| Formula | Space group | System | Functional | Remark | Calculated band gap E_g [eV] | experiment |
|---|---|---|---|---|---|---|
| SiSn | P3m1 | - | B3LYP | - | 1.3 | - |
| alpha-uranium trioxide | P3̄m1 | - | DD-r²SCANH | - | 3.0 | UO3 (P-3m1): band gap 2.26 eV (film, UV-vis spectroscopy) |
| LaRhPtSi2 | P4/nmm | - | PBEsol+DMFT | - | 0.0 | - |
| Fe₃B₂ | P4/mbm | under 6 GPa | DFT (r2SCAN) | - | 0.0 | - |
| ZrTiSe₆ | P1̄ | fixed ZrTiTe₆ cell | HSE06+D3(BJ) | - | 1.2 | - |
| Cd2STe | R3m | R3m order with 25% unlike pairs | hybrid DFT (HSE06) | - | 0.9 | - |
| Fe₆Co | R3̄m | under 1.5 GPa | MS-B86bl | - | 0.0 | - |
| PbHgSSe | P2/m | - | hybrid DFT (HSE06) | - | 0.0 | - |
| TiMo₇ | Cmmm | ε_biax = -3% in the (100) plane, all other strains zero | DFT (PBEsol) | - | 0.0 | - |
| FeCl₂F₆ | R3̄ | - | LDA+U | - | 0.0 | - |
| NbMn₂Te₆ | C2/m | biaxially strained by +1.6% in the (010) plane | r²SCAN+rVV10 | - | 0.0 | - |
| ZrTi₃S₈ | C2/m | - | DFT (LDA) | - | 0.0 | - |
| Mo₅Ge₃ | I4/mcm | uniaxial strain ε = -0.75% along [110] | DFT (r2SCAN) | - | 0.0 | unstrained Mo5Ge3 (I4/mcm): band gap 0 eV (metallic, no gap) |
| AlGa | R3̄m | biaxially strained by -0.5% in the (0001) plane | OFR2 | - | 0.0 | - |
| Ca3Fe2PbO9 | P-3m1 | on the lattice of Ba3Fe2PbO9 | hybrid DFT (HSE06) | - | 0.0 | - |
| La₂FeGe₄ | Amm2 | - | DFT (PBEsol) | - | 0.0 | - |
| C₄H₇I₂NS₂ | Cc | +2.4% [010] uniaxial strain, lateral dimensions fixed | DSH+SOC | - | 4.1 | - |
| Gd₆GeTe₃Se₂ | C2/m | - | HISS | not the ground state | 0.0 | - |
| Ce2ZrO6 | P-3m1 | - | optB86b-vdW | - | 1.8 | - |
| La8Sb3As2S3 | C2/m | +1% uniaxial strain along [001] | HSEsol+SOC | - | 0.0 | - |
| Ta₅Rh | Cmmm | +3% [100] uniaxial strain, lateral dimensions fixed | r²SCAN+D3(BJ)-ATM | - | 0.0 | - |
| AuI | Cmcm | - | DD-RSH-CAM | - | 3.9 | - |
| ScHBrI | P3m1 | - | HSE06+D3(BJ) | - | 3.0 | - |
| fcc argon | - | biaxially strained by +0.8% in the (111) plane | HSE06+D3 | - | 10.2 | unstrained Ar (fcc, Fm-3m): band gap 14.19 eV |
| MnTiSb₂ | P3̄m1 | fixed MnHfSb₂ cell | HSE12 | - | 0.0 | - |
| HfWSe4 | P2/m | - | vdW-DF-cx | - | 0.0 | - |
| Hf₃TiTe₈ | - | 2D sheet | DFT (LDA) | - | 0.0 | - |
| FeCo₂Ni₂Pt | Amm2 | Amm2 configuration, 71% heteroatomic pairs | OFR2 | - | 0.0 | - |
| PbGeBr₄ | C2 | - | r²SCAN+rVV10+SOC | - | 2.3 | - |
| HfNbCGe | P3̄m1 | biaxially strained by -1.2% in the (112̄0) plane | DFT (r2SCAN) | - | 0.0 | - |
| Mg₃Zn₃Se₅Te | P3m1 | - | hybrid DFT (HSE06) | - | 1.9 | - |
| Cd₄Zn₄Se₇Te | Pmm2 | applied [001]–[100] shear of +4.5% | N12-SX | - | 1.6 | - |